formula	space group	case	method	remark	result	experimental value
Cu4Cl3Br	P4/mmm	-	DFT-PBEsol	doubtful	D(E) averaged from about 0.2 eV below to about 0.2 eV above EF 0.042 states/eV per atom	-
NaCl-type hafnium carbide	-	at 3 GPa	RPBE	-	D(E) averaged from about 0.2 eV below to about 0.2 eV above EF 0.137 states/eV per atom	-
TiRu₂NiSi₄	Pm	-	DFT-PBEsol	doubtful: the average over energy may be far from the value at the Fermi level itself, and can even change the other way	D(E) averaged from about 0.2 eV below to about 0.2 eV above EF 0.475 states/eV per atom	-
antiperovskite Sc₃AlC	Pm-3m	-	rSCAN	-	D(E) averaged from about 0.2 eV below to about 0.2 eV above EF 0.133 states/eV per atom	-
Zr₃P₂S₃	P-62m	uniaxial [0001] strain of -1%	LAK	-	D(E) averaged from about 0.2 eV below to about 0.2 eV above EF 0.142 states/eV per atom	-
TiPd₃Al₂	P-3m1	using the TiNi₃Al₂ cell parameters	DFT-PBE	-	D(E) averaged from about 0.2 eV below to about 0.2 eV above EF 0.323 states/eV per atom	-
L12 MnPt₃	-	at 3 GPa	DFT (LDA)	-	D(E) averaged from about 0.2 eV below to about 0.2 eV above EF 0.905 states/eV per atom; mean Fermi velocity ⟨vF⟩ 3.733 10⁵ m/s; near-EF spin polarization 32.67 %; highest spin magnetic moment among all atomic sites 3.652 μ_B	MnPt3 (Pm-3m) at ambient pressure: ordered moment 3.6 μB (for Mn, 77 K, neutron diffraction with magnetization)
CuHP₂O₆	R32	-	PBE+D3(BJ)	doubtful	D(E) averaged from about 0.2 eV below to about 0.2 eV above EF 0.104 states/eV per atom	-
cubic perovskite calcium ruthenium trioxide	-	-	DFT-PBE	-	D(E) averaged from about 0.2 eV below to about 0.2 eV above EF 0.396 states/eV per atom; near-EF spin polarization -10.48 %	-
rutile molybdenum dioxide	P4₂/mnm	-	DFT-PBE	doubtful	D(E) averaged from about 0.2 eV below to about 0.2 eV above EF 0.306 states/eV per atom; near-EF spin polarization 67.95 %	-
PbCdTe₂	P-6m2	at 4.5 GPa	revTPSS	-	D(E) averaged from about 0.2 eV below to about 0.2 eV above EF 0.452 states/eV per atom	-
Ti₂CuZnSi₄	P-4m2	using the Hf₂CuZnSi₄ cell parameters	DFT-PBEsol	-	D(E) averaged from about 0.2 eV below to about 0.2 eV above EF 0.209 states/eV per atom	-